Simulation summary

Within DFT-PBEsol, Fe5Co4Ni (space group P4/mmm, #123) ((001)-plane biaxial strain: +1%, cell clamped out of plane) (remark: doubtful) is found to have an energy relative to the unstrained cell of 2.776 meV/atom. Within DFT (LDA), HFeSe2 (space group Pnnm) is found to have a magnetic moment of 0.17 μB per atom. Within DFT-PBEsol, GeSi2O6 (space group C2, #5) ([010], [100] shear strain component = +4.5%) is found to have an energy relative to the unstrained cell of 2.162 meV/atom and a shear stress of 1.181 GPa. Within PET-OMat-S (machine-learned potential), Ge2SiC (space group P3m1, #156) (at 8 GPa) is found to have a volume of 16.7 Å³ per atom. Within revPBE+D3(BJ), beta-brass (CuZn) is found to have a theoretical band gap of 0.00 eV. Experimentally, it has a band gap of 0 eV (metallic, no gap). Within WC, LiBO2 (space group P3m1, #156) is found to have a theoretical smallest direct gap of 4.172 eV. As measured, LiBO2 (P21/c) has an optical gap of 7.56 eV (vacuum-UV transmission cutoff). CaC2-type LaC2 (under uniaxial strain of +0.8% in the [001] direction) was studied in DFT-r2SCAN, where its lowest optical phonon at the zone centre (negative if imaginary) equals 286.7 cm⁻¹. Zn4SnSiO8 (space group F-43m, #216) ([110], [001] shear strain component = +2.4%) was studied in PET-OMat-S (machine-learned potential), where its energy relative to the unstrained cell equals 1.310 meV/atom and its shear stress equals 1.596 GPa. B2 HfCo (space group Pm-3m) was studied in PW91, where its volume equals 15.8 Å³ per atom. Experiment gives it a volume of 15.84 Å³/atom (diffraction). Within CHGNet 0.3.0 (machine-learned potential), HfWO5 (space group Pm) (-3% biaxial strain in the (100) plane) is found to have an energy relative to the unstrained cell of 19.45 meV/atom and a mean in-plane stress, positive in tension of -7.714 GPa. Within r2SCAN0, CaMgNH (space group I41md, #109) (biaxial ε∥ = -0.75%, (100) plane) is found to have a theoretical band gap of 3.64 eV. Within DFT-PBE, Sb2PAs (space group R3m, #160) is found to have a density of 5.050 g/cm³, a mean distance to the nearest neighbour of 2.647 Å, a lattice constant a of 4.895 Å, a lattice constant c of 16.61 Å and a mean distance from the Sb site to its 4 nearest neighbours of 2.784 Å.